formula; symmetry; system; functional; volume [Å³ per atom]; lab value
RuO4; C2/c; -; PET-OMat-S+D3(BJ) (machine-learned potential); 16; -
CaNi2GaSi; I4mm; -; GGA-PBE; 16; -
Cd5HgS6; Cm; +0.5% biaxial strain in the (001) plane; GGA-PBEsol; 25; -
IrRu; R-3m, rhombohedral; -; SCAN; 13; -
Hf₂CaPbO₆; P4/mmm, tetragonal; -; SevenNet-l3i5 (machine-learned potential); 14; -
MgZn6Se7; R3m; +1.6% biaxial strain in the (0001) plane; GGA-PBE; 25; -
alpha-W; -; -; rVV10; 17; volume 15.85 Å³/atom (diffraction)
MoNbS₄; Pm, monoclinic; -; optB88-vdW; 19; -
Sr2MgWO6; I4/m; -2.4% biaxial strain in the (001) plane; GGA-PBE; 12; -
NbTi₃HfN₅; I4mm, tetragonal; -; GGA-PBEsol; 10; -
wurtzite ZnO; P6₃mc, hexagonal; -; PET-MAD-S 1.6 (machine-learned potential); 12; volume 11.90 Å³/atom (293 K, diffraction)
AlGaN₂; P3m1, trigonal; -; PET-MAD-S 1.6 (machine-learned potential); 11; -